{"compound": "In2GaP3", "space_group": "I-4m2", "system": "-3% biaxial (001) strain at constant perpendicular cell length", "method": "SevenNet-0 (machine-learned potential)", "remark": "without LO-TO splitting", "highest-frequency Γ mode without LO–TO splitting [1/cm]": 356}
{"compound": "ordered GaTe0.5Se0.5", "space_group": "P-6m2", "system": "under 1 GPa", "method": "rVV10", "lowest optical phonon frequency at Γ (imaginary shown as negative) [1/cm]": 23.86}
{"compound": "ordered Co2Si0.25Ge0.75", "space_group": "P-6m2", "method": "PBEsol", "largest local magnetic moment (spin contribution) [μB]": 0.023}
{"compound": "Sn7Ge3Si2", "space_group": "P3m1", "system": "-2.4% uniaxial strain along [1-100]", "method": "GFN1-xTB (tight binding)", "volume per atom [A^3/atom]": 28.9}
{"compound": "Na3As-type sodium antimonide", "method": "LDA", "computed electronic band gap [eV]": 0.50, "measured": "band gap 1.1 eV (hexagonal, Na3As type, n-type)"}
{"compound": "cubic cesium lead chloride", "method": "PBE", "computed minimum direct energy gap [eV]": 2.213}
{"compound": "Ba3HfTi2O9", "space_group": "Pmm2", "system": "-2.4% isotropic strain within the (100) plane", "method": "PBE", "volume per atom [A^3/atom]": 13.4}
{"compound": "Hf2Ti2VN5", "space_group": "I4/mmm", "system": "+2% isotropic strain within the (001) plane", "method": "MACE-MPA-0 (machine-learned potential)", "volume per atom [A^3/atom]": 10.7}
{"compound": "cubic Ag2O", "space_group": "Pn-3m", "method": "BLYP", "volume per atom [A^3/atom]": 19.9, "measured": "volume 17.98 Å³/atom (diffraction)"}
{"compound": "cobalt(II) selenide", "space_group": "P63/mmc", "system": "lattice parameters set to TiSe values", "method": "PBE", "magnetization M [Bohr magnetons per atom]": 0.52}
{"compound": "high-temperature cubic Ni3Sn", "method": "SCAN", "volume per atom [A^3/atom]": 12.5, "measured": "volume 13.37 Å³/atom (diffraction)"}
{"compound": "RuIr", "space_group": "Pm-3m", "method": "PBE", "remark": "doubtful", "relative energy vs. the P4/mmm polymorph [meV per atom]": 632.9}
{"compound": "wurtzite HgTe", "space_group": "P63mc", "method": "BLYP", "lowest optical phonon frequency at Γ (imaginary shown as negative) [1/cm]": 22.63}
{"compound": "InAsS4", "system": "ultrathin sheet", "method": "r2SCAN+D3(BJ)", "work function [eV]": 6.35}
{"compound": "ordered Ta0.375Nb0.625N", "space_group": "P3m1", "method": "r2SCAN", "unit cell dimension a [angstrom]": 2.948, "cell parameter along the c axis [angstrom]": 23.05, "ρ [g/cm^3]": 10.71, "mean nearest-neighbour distance [angstrom]": 2.227, "shortest bond length from Ta to its first coordination sphere [angstrom]": 2.222, "longest Ta bond length in the first coordination shell [angstrom]": 2.233}
{"compound": "ZrSi3C2Ge2", "space_group": "P3m1", "method": "PBE", "average DOS within approximately ±0.2 eV of the Fermi level [states/eV per atom]": 0.332}
{"compound": "LaTiAsO6", "space_group": "P312", "system": "on the lattice of LaTiSbO6", "method": "PBE", "static relative permittivity": 35.8}
{"compound": "Nb4CN3", "space_group": "Pmm2", "system": "+3.38% shear, axes [100] and [001]", "method": "TPSS", "average DOS within approximately ±0.4 eV of the Fermi level [states/eV per atom]": 0.317, "strain energy [meV per atom]": 7.871, "shear stress component [GPa]": 6.672}
{"compound": "AgCuCl2", "space_group": "P3m1", "system": "+2.4% biaxial (0001) strain at constant perpendicular cell length", "method": "PBE", "lowest optical phonon frequency at Γ (imaginary shown as negative) [1/cm]": 10.36}
{"compound": "Hg4Zn4S5Se3", "space_group": "Cm", "method": "WC", "direction-averaged hole mass m_h (harmonic mean) [m0]": 0.222}
{"compound": "ZrSnSe4", "system": "ultrathin sheet", "method": "r2SCAN", "work function [eV]": 6.17}
{"compound": "δ′-niobium nitride", "method": "LDA", "elastic modulus C13 [GPa]": 191.7, "elastic modulus C33 [GPa]": 680.6, "elastic modulus C44 [GPa]": 222.7}
{"compound": "ordered Zr0.5Ti0.5O2", "space_group": "Pmmm", "system": "uniaxial ε_[001] = +2%, ε_⊥ = 0", "method": "r2SCAN", "direction-averaged hole mass m_h (harmonic mean) [m0]": 2.404, "strain energy [meV per atom]": 5.808, "σ_uniaxial (tensile > 0) [GPa]": 8.191}
{"compound": "AgInPb2", "space_group": "P-6m2", "method": "MACE-MPA-0 (machine-learned potential)", "remark": "without LO-TO splitting", "highest-frequency Γ mode without LO–TO splitting [1/cm]": 135}
{"compound": "magnesium alanate", "system": "ultrathin sheet, biaxial in-plane strain ε = +0.5%", "method": "PET-OMAD-S (machine-learned potential)", "strain energy [meV per atom]": 0.140, "average in-plane stress (tensile positive) [N/m]": 0.206}
{"compound": "Li2Eu2Fe15", "space_group": "R-3m", "method": "PBE+U", "formation energy from the elements [eV atom⁻¹]": 0.20}
{"compound": "indium antimonide", "method": "r2SCAN", "volume per atom [A^3/atom]": 35.2, "measured": "volume 34.12 Å³/atom (diffraction)"}
{"compound": "ordered In0.5Al0.5N", "space_group": "P-6m2", "method": "PBEsol", "lowest optical phonon frequency at Γ (imaginary shown as negative) [1/cm]": -325.9}
{"compound": "InGa2PAs2", "space_group": "I-4m2", "method": "MACE-MPA-0 (machine-learned potential)", "remark": "without LO-TO splitting", "highest-frequency Γ mode without LO–TO splitting [1/cm]": 319}
{"compound": "BaAl2ZrO6", "space_group": "P4/mmm", "method": "SevenNet-l3i5 (machine-learned potential)", "lowest optical phonon frequency at Γ (imaginary shown as negative) [1/cm]": -218.9}
{"compound": "SrNi2As2", "space_group": "P4/nmm", "method": "MS2", "remark": "doubtful: it includes the strain energy of another functional's geometry", "formation energy from the elements [eV atom⁻¹]": -0.65}
{"compound": "Ca3SnSe4", "space_group": "Pmmm", "method": "MACE-MPA-0 (machine-learned potential)", "bulk elastic modulus [GPa]": 46}